DFT results

At the PBEsol level, CuMnSb [I-4m2, No. 119] (+2.25% biaxial strain in the (110) plane) shows a magnetic moment of 0.00 μB per atom.
According to revPBE, In2GaAlO6 [R3] has a reciprocal of the direction-averaged inverse hole effective mass of 1.727 m₀.
At the PET-OMAD-S (machine-learned potential) level, TaWC2 [R-3m] shows a formation energy per atom of -0.25 eV per atom.
According to GFN1-xTB (tight binding), W4SSe7 [Cm] (+3% uniaxial strain along [100], other dimensions held) has a computed bandgap of 1.58 eV.
According to PBE+D3, beta-tritin tetranitride (remark: without LO-TO splitting) has a top zone-centre optical mode of 729 cm^-1.
According to MACE-MPA-0 (machine-learned potential), lithium metaarsenite [R-3m, No. 166] has an atomic volume of 11.1 Å³/atom.
According to r2SCAN, ReMoO6 [P4/nmm] (-4.5% biaxial strain in the (001) plane, other dimensions held) has an average distance from each atom to its closest neighbor of 1.765 Å, a smallest first-neighbour distance of rhenium of 1.723 Å and a first-shell Re bond distance (max.) of 2.099 Å.
At the r2SCAN+D3(BJ) level, In3Ga2AlAs6 [C2, No. 5] shows a reciprocal of the direction-averaged inverse hole effective mass of 0.112 m₀.
At the MACE-MPA-0 (machine-learned potential) level, ZnLa2O4 [I4/mmm, No. 139] shows an atomic volume of 14.0 Å³/atom.
According to PBEsol, hausmannite (manganomanganic oxide) (-1% biaxial strain in the (100) plane) (remark: not the ground state) has a magnetic moment of 1.83 μB per atom. Measurements on unstrained Mn3O4 (body-centred tetragonal, I41/amd) find a saturation moment per atom of 0.264 μB.
According to rSCAN, ordered AlP0.5As0.5 [R3m, No. 160] has an atomic volume of 21.6 Å³/atom.
According to PBEsol, Ta2Nb4C3 [C2/m, No. 12] (C2/m order with 39% unlike pairs) has an atomic volume of 13.7 Å³/atom.
According to PBE, α-HFeO2 (+1.5% uniaxial strain along [100]) has a reciprocal of the direction-averaged inverse hole effective mass of 1.485 m₀, a largest single-site spin moment (m_max) of 3.407 μ_B, an elastic strain energy of 0.894 meV per atom and an axial stress under uniaxial loading (tensile positive) of 2.153 GPa. In the lab, HFeO2 (Pnma) shows an ordered moment of 4.45 μB (for Fe, at 15 K, by neutron diffraction, on a powder).
At the PBEsol level, WReS2Se2 [P-6m2] shows a magnetic moment of 0.00 μB per atom.
At the PBE+rVV10L level, calcium fluoride hydride [F-43m, No. 216] shows an atomic volume of 13.5 Å³/atom.
At the LDA level, Sn3PbSe2Te2 [I4/mmm, No. 139] (-1.5% biaxial strain in the (001) plane) shows a unit-cell edge length a of 6.005 Å, a unit-cell edge length c of 12.22 Å, a mass density of 7.361 g/cm³, an average distance from each atom to its closest neighbor of 3.003 Å, a smallest first-neighbour distance of selenium of 3.003 Å and a first-shell Se bond distance (max.) of 3.054 Å.